Computed values

NNb (I4₁md, #109); rSCAN; computed band-gap energy 0.5 eV [measured: NNb (Fm-3m): band gap 0 eV (a metal, no gap)]
fcc Ir (Fm-3m), (001) surface, 15.3 Å film; DFT (PBEsol); surface energy γ 3.3 J m-2